First-principles data

* cubic Ge1 Na2 Zn1 (space group F-43m, No. 216): BLYP density of states within about 0.2 eV of the Fermi energy 0.113 states/eV per atom
* cubic Al6 Ca1 (space group Pm-3m, No. 221): DFT-LDA density of states within about 0.2 eV of the Fermi energy 0.242 states/eV per atom
* fcc Ir: r2SCAN meta-GGA density of states within about 0.2 eV of the Fermi energy 0.867 states/eV per atom, average vF 8.302 10⁵ m/s, direction-averaged Drude plasma frequency 10.79 eV, orientation-averaged ρλ product 3.736 10⁻¹⁶ Ω m² [experimental value: Ir (Fm-3m): product of resistivity and mean free path = 3.8 10⁻¹⁶ Ω m² (film, 295 K, by Fuchs' model, Fuchs-Sondheimer fit of resistivity against thickness)]
* tetragonal Ag1 Ti2 (space group I4/mmm, No. 139): r2SCAN meta-GGA density of states within about 0.2 eV of the Fermi energy 0.603 states/eV per atom, average vF 3.568 10⁵ m/s, direction-averaged Drude plasma frequency 3.962 eV, Drude ħω_p (ab-plane component) 3.677 eV, bare c-axis plasma frequency ωp,c 4.479 eV, orientation-averaged ρλ product 14.74 10⁻¹⁶ Ω m²